{"formula": "ordered W₀.₅Mo₀.₅SSe", "sg": "Pmn2₁", "xc": "SCAN+rVV10", "calculated width of the largest electronic gap close to E_F [eV]": 1.076, "calculated HOMO-LUMO energy gap ΔE_HL [eV]": 1.076, "measured": "W0.5Mo0.5SSe (alloy, P63/mmc): optical gap = 1.74 eV (nanostructure, UV-Vis absorbance)"}
{"formula": "(100) MnPdNiGa surface", "sg": "I-4m2", "case": "3.8 Å slab", "xc": "HISS", "D(E) averaged from about 0.2 eV below to about 0.2 eV above E_F [states/eV per atom]": 0.390, "maximum atom-resolved spin moment [μ_B]": 4.517}
{"formula": "Ti₂InN", "case": "thin film exposing the (11-20) face, thickness ≈ 9 Å, indices referred to the ordered cell, Sc substituted for the outermost In", "xc": "DFT (PBEsol)", "E_vac − E_F [eV]": 3.3}
{"formula": "Ga4Fe4N", "sg": "I4/mmm", "xc": "DFT (PBEsol)", "spin polarization around the Fermi energy [%]": -33.88, "maximum atom-resolved spin moment [μ_B]": 1.417}